First-principles data

crystal	space group	case	functional	remark	result	measured
CuPt-ordered Ga0.5Al0.5As	R3m	(11-20) face, t_film = 8.0 Å	HSE06@PBE	-	EA 3.85 eV	-
gamma-TiCu	-	(001) face, t_film = 17.8 Å	PBE	-	surface energy γ 2.51 J m-2	-
GeSi5N8	Pm	C substituting for N (site 1 of 8), 6.25% C	HSE06	-	computed width of the largest electronic gap close to E_F 2.182 eV; computed energy of the lowest unoccupied state relative to the highest occupied state 1.961 eV; cell spin magnetic moment 1 μB; max. atomic spin moment m_s 0.394 μB	-
ZrSn3O8	I-42m	-	PBE	-	ρ_calc 6.713 g/cm3; mean NN distance 2.037 Å; a 5.100 Å; c 10.94 Å; mean separation ⟨d⟩ between tin and its 4 closest neighbors 2.038 Å; mean separation ⟨d⟩ between zirconium and its 4 closest neighbors 2.103 Å	-
NiCuIn	P3m1	(11-20) face, t_film = 8.7 Å	PBE	-	mean density of states in a window of roughly ±0.2 eV centred on E_F 0.590 states/eV per atom	-
thenardite (anhydrous sodium sulfate)	-	(001) face, t_film = 12.3 Å	PBEsol	-	EA 2.14 eV	-
WPt2	Immm	neutral Pt antisite on the W site, 27-atom supercell, Pt-rich conditions	PBEsol	-	ΔE_f -0.08 eV	-
WSi2 (tungsten disilicide)	-	(0001) thin film, ~9 Å thick, outermost Si replaced by Cu	RPBE	-	mean density of states in a window of roughly ±0.2 eV centred on E_F 0.719 states/eV per atom	-
ordered W0.6Mo0.4	C2/m	(100) face, t_film = 19.5 Å	LDA	doubtful: it includes the strain energy of another functional's geometry	surface energy γ 3.73 J m-2	-
ordered W0.5Mo0.5SSe	Cm	nanosheet, 1 monolayer	optB88-vdW	-	computed E_g 1.72 eV	W0.5Mo0.5SSe (alloy, P63/mmc): optical gap 1.74 eV (nanostructure, UV-Vis absorbance)
ScCdGaC2	P-4m2	-	MACE-MPA-0 (machine-learned potential)	-	highest Γ-point phonon frequency of the simulation cell 532.2 cm-1	-
NbMo2ReS8	Pm	nanosheet, thickness of 2 layers	HSE06@PBE	-	computed E_g 1.16 eV	-
YNiSb	F-43m	neutral Ni antisite on the Sb site, 24-atom supercell, elemental reference states	r2SCAN	-	ΔE_f 4.04 eV	-
Pd2LiBi	P4/mmm	(110) surface, 9.7 Å film	PBEsol	-	surface energy γ 0.49 J m-2	-
Nb2C (niobium subcarbide)	P-3m1	(11-20) face, t_film = 4.7 Å	PBE	-	surface energy γ 2.93 J m-2	-
LiMgN (lithium magnesium nitride)	Pnma	neutral H interstitial, 24-atom supercell, elemental reference states	PBEsol	-	ΔE_f 1.72 eV	-